Simulation summary

Within DFT-PBEsol, scheelite-type calcium molybdate (I41/a, No. 88) (+1% biaxial strain in the (110) plane) (remark: without LO-TO splitting) is found to have a highest phonon wavenumber at q = 0 (without LO–TO splitting) of 877 cm⁻¹. Experimentally, unstrained CaMoO4 (scheelite, I41/a) has a highest zone-centre phonon of 880 cm⁻¹ (powder, Raman).
cubic ScZn5 (F-43m, No. 216) (on the lattice of ScCu5) was studied in DFT-PBEsol, where its lowest ω_opt(Γ) (< 0 if imaginary) equals 86.09 cm⁻¹.
Within PET-OMAD-S (machine-learned potential), monoclinic BiSbSe3 (P21/m, No. 11) (remark: without LO-TO splitting) is found to have a highest phonon wavenumber at q = 0 (without LO–TO splitting) of 194 cm⁻¹.
triclinic Hg2SiSe2S2 (P1, No. 1) was studied in WC (remark: doubtful: it includes the strain energy of another functional's geometry), where its enthalpy of mixing ΔH_mix from the I-4 end members Hg2SiS4 and Hg2SiSe4 equals 1.173 meV atom⁻¹.